Computed values

* rhombohedral praseodymium aluminate: vdW-DF-cx volume per atom 10.7 Å³ per atom; vs observed: volume = 10.78 Å³/atom (diffraction)
* rhombohedral bismuth(III) selenide: vdW-DF3-opt2 volume per atom 28.7 Å³ per atom; vs observed: volume = 28.38 Å³/atom (diffraction)
* cubic Laves phase LaRh2: r²SCAN0 volume per atom 18.3 Å³ per atom; vs observed: volume = 18.63 Å³/atom (diffraction)
* rock-salt AgBr (Fm-3m): r²SCAN-L volume per atom 24.6 Å³ per atom; vs observed: volume = 24.04 Å³/atom (diffraction)
* Nb4AlC3 MAX phase: DFT (PBEsol) volume per atom 12.7 Å³ per atom
* NaV2O4 (C2/c): r²SCANh volume per atom 11.7 Å³ per atom; vs observed: volume = 11.58 Å³/atom (293 K, diffraction)
* Ta5Ge3 (I4/mcm): SCAN volume per atom 16.2 Å³ per atom
* NdAlGe (I41md): vdW-DF2 volume per atom 24.1 Å³ per atom
* L21 Ru2TiSn: BEEF-vdW volume per atom 15.7 Å³ per atom
* K3Cr2P3S12 (P21/c): r2SCAN meta-GGA volume per atom 27.3 Å³ per atom; vs observed: volume = 26.15 Å³/atom (diffraction)
* Li2ZrF6 (P-31m): RPBE volume per atom 12.3 Å³ per atom; vs observed: volume = 11.12 Å³/atom (diffraction)
* C49 zirconium disilicide: HSEsol volume per atom 16.2 Å³ per atom; vs observed: volume = 16.79 Å³/atom (diffraction)
* 1T-vanadium diselenide: RPBE volume per atom 28.4 Å³ per atom
* wurtzite ZnO (P63mc): DFT-LDA volume per atom 11.3 Å³ per atom; vs observed: volume = 11.90 Å³/atom (293 K, diffraction)
* K4Ge(P2S6)2 (C2/c): RPBE (remark: it relaxed far from the starting structure) volume per atom 34.5 Å³ per atom; vs observed: volume = 25.91 Å³/atom (293 K, diffraction)
* W10O29 (P2/m): BEEF-vdW volume per atom 14.3 Å³ per atom; vs observed: volume = 13.67 Å³/atom (diffraction)